Calculations on the (120) surface plane of ordered Hf0.5Zr2.5Si2 (P4/m, no. 83) with r²SCAN yield a surface energy of 2.24 J/m².

With r²SCAN, we obtain for Sc3MgRu2 (P4/mmm, no. 123) a bulk modulus of 86 GPa.

Calculations on BeAl2Te4 (I-4, no. 82) with HSE yield a theoretical least direct gap of 2.49 eV, a theoretical band gap with spin-orbit coupling of 2.17 eV, a density of 4.70 g/cm³ and an energy above competing phases of 11 meV/atom.

With an optimally tuned hybrid with spin-orbit coupling, we obtain for CuAlGeTe4 (I-4, no. 82) a theoretical band gap of 0.84 eV.

Calculations on Lu2MoO6 (C2/c, no. 15) with HSE yield a volume of 12.3 Å³ per atom.

Calculations on NbMnSi (P-62m, no. 189) with r²SCAN yield a shear modulus of 109 GPa and a Young's modulus of 267 GPa.

Calculations on θ-aluminium oxide (C2/m, no. 12) (temperature: 300) with HSE yield a lattice thermal conductivity along c at 300 K by the Boltzmann equation in HSE06 of 33.75 W/(m K). In experiments on Al2O3 (corundum, R-3c), the thermal conductivity is 38.9 W/(m K) (along c, 298 K).

With r²SCAN+U, with HSE06's ε∞, we obtain for MnVO3-II a highest vibration at Γ, with the longitudinal shift of 798 cm⁻¹ and a largest principal refractive index of 2.74.

With r²SCAN+rVV10, we obtain for La2Si3 (Imm2, no. 44) a bulk modulus of 72 GPa.

With r²SCAN, we obtain for ErZnAl (P63/mmc, no. 194) (remark: 4f moments left out) a net magnetic moment of 0.00 μB per atom.

With r²SCAN+rVV10, we obtain for Ag2ZnSiTe4 (I-42m, no. 121) a lattice thermal conductivity in its best direction at 300 K by the Boltzmann equation in r2SCAN of 1.40 W/(m K).

Calculations on SrLa3Te4 (Cmmm) with Eliashberg theory (on r²SCAN's linear response, with PBEsol's spin-orbit correction) yield a Sommerfeld coefficient γ in r2SCAN, with any correction for spin-orbit coupling of 14.69 mJ/(mol K²), a superconducting temperature by anisotropic Eliashberg theory in r2SCAN, with any correction for spin-orbit coupling of 0.1 K, an electron-phonon coupling λ of 0.38, a superconducting temperature by isotropic Eliashberg theory of 0.1 K, a London penetration depth without defects in r2SCAN, with any correction for spin-orbit coupling of 62 nm and a coherence length without defects in r2SCAN, with any correction for spin-orbit coupling of 4981 nm.

With r²SCAN, we obtain for Sc2InS (R-3m, no. 166) a resistivity at 300 K of a square wire 8 nm wide in r2SCAN, with any correction for spin-orbit coupling of 40.7 μΩ cm, a Drude lifetime of the electrons at 300 K in r2SCAN, with any correction for spin-orbit coupling of 12.2 fs, a phonon-limited resistivity at 77 K by Ziman's formula of 4.70 μΩ cm, a plasma energy in r2SCAN, with any correction for spin-orbit coupling of 3.77 eV, a rise of the phonon-limited resistivity with temperature at 300 K in r2SCAN, with any correction for spin-orbit coupling of 0.366 % per K and a ratio of the highest to the lowest resistivity by direction in r2SCAN, with any correction for spin-orbit coupling of 1.52.

With r²SCAN, we obtain for Pt8In2As (P4/mmm) a volume of 16.3 Å³ per atom.

With r²SCAN, from the optical spectrum, we obtain for Fe5Co2 (R-3m, no. 166) a plasma energy of the free electrons of 6.27 eV.

With HSE, we obtain for ordered InSb0.75As0.25 (P-43m, no. 215) a theoretical least direct gap of 0.23 eV.

With r²SCAN, we obtain for CuInSiS4 (I-4) a density of 3.64 g/cm³, an energy above competing phases of -7 meV/atom and a cohesive energy of 3.95 eV/atom.

Calculations on MgHg2Se2S (Cmc21, no. 36) with HSE yield a lattice thermal conductivity in its best direction at 300 K by the Boltzmann equation in HSE06 of 1.12 W/(m K).

With ensemble Monte Carlo (on r²SCAN's valleys corrected by HSE06), we obtain for Zn4TeSe3 (R3m) a fall of the electrons' velocity between the field of its maximum and twice that field of 29 %, a maximum drift velocity of electrons of 1.69 10⁷ cm/s, a field at which electrons reach 90% of their maximum velocity of 20 kV/cm, an electron mobility along the field by Monte Carlo of 950 cm²/(V s), a field at the electrons' peak velocity of 26 kV/cm and a mean energy of electrons at 100 kV/cm of 1.161 eV.

Calculations on galenobismutite (PbBi2S4) with HSE yield a theoretical band gap of 1.53 eV.

With r²SCAN, we obtain for MnNi7 (Fm-3m) a volume of 10.8 Å³ per atom.

With r²SCAN, we obtain for V5Si3N (P63/mcm, no. 193) a density of 5.52 g/cm³, an energy above competing phases of 33 meV/atom, a cohesive energy of 5.46 eV/atom and a states at Fermi level of 0.65 per eV per atom.

Calculations on kotoite-type manganese orthoborate with HSE yield a theoretical band gap of 4.24 eV.

With r²SCAN, we obtain for Zr3AlC4 (Pm-3m, no. 221) a spread of the superconducting gap over the Fermi surface in r2SCAN, with any correction for spin-orbit coupling of 56 %, a London penetration depth without defects in r2SCAN, with any correction for spin-orbit coupling of 54 nm, a coherence length without defects in r2SCAN, with any correction for spin-orbit coupling of 155 nm, a product of λ and the phonons' mean square energy in r2SCAN, with any correction for spin-orbit coupling of 801 meV², a logarithmic mean energy of the phonons that couple in r2SCAN, with any correction for spin-orbit coupling of 28.4 meV and a thermodynamic critical field at 0 K of 31 mT.

Calculations on DyNiGa4 (Cmcm, no. 63) with r²SCAN yield a bulk modulus of 100 GPa.

With r²SCAN, we obtain for Cd2As3I (C2/c, no. 15) a shear modulus of 22 GPa and a Young's modulus of 56 GPa.

Calculations on RbCaCl3 (R-3c) with r²SCAN+rVV10 yield a formation energy of -2.64 eV per atom.

With HSE06, with r²SCAN's spin-orbit correction, we obtain for Mg2ZnTe3 (Cc, no. 9) a theoretical band gap in the photodiode of 2.68 eV.

With r²SCAN, we obtain for Ca4Hg3Bi (I4/mmm, no. 139) a shear modulus of 23 GPa and a Young's modulus of 58 GPa.

Calculations on BaGa2SiSe6 (P1, no. 1) with DD-RSH-CAM with spin-orbit coupling yield a theoretical band gap of 3.51 eV. Measurements on BaGa2SiSe6 (alloy, R3) find a band gap of 2.88 eV.

With vdW-DF-cx, we obtain for ordered Ta1.5Nb0.5Se (P4mm, no. 99) a net magnetic moment of 0.00 μB per atom.

With phonons at Γ and the response to a field (r²SCAN+rVV10), we obtain for SrBi2Te4 (R-3m) (temperature: 600, bands: hse06, carriers: electrons, doping: 19) a static permittivity, as AMSET was given it of 35.9 and a polar phonon's effective energy of 15 meV.